Computed values

compound  space group  experiment  method  V/N [A^3/atom]
TiMoCu2  Pmn21  -  MACE-MPA-0 (machine-learned potential)  14
CdSnP₂  P3m1, No. 156  -  PET-OMat-S (machine-learned potential)  27
CeCo₂Si₂  I4/mmm, No. 139  volume 15.34 Å³/atom (diffraction)  r²SCAN  15
TiTa  Cmmm, No. 65  -  EAM (force field)  18
Cu₂ZnSnSe₃S  P1, No. 1  -  PET-OMAD-S+D3(BJ) (machine-learned potential)  21
HfPtGe₂  Pmn2₁, No. 31  -  GGA-PBEsol  18
YBi2O4Br  P4/mmm  volume 17.10 Å³/atom (diffraction)  r²SCAN  17
Ga₂AsSb  Pmc2₁, No. 26  -  GGA-PBE  27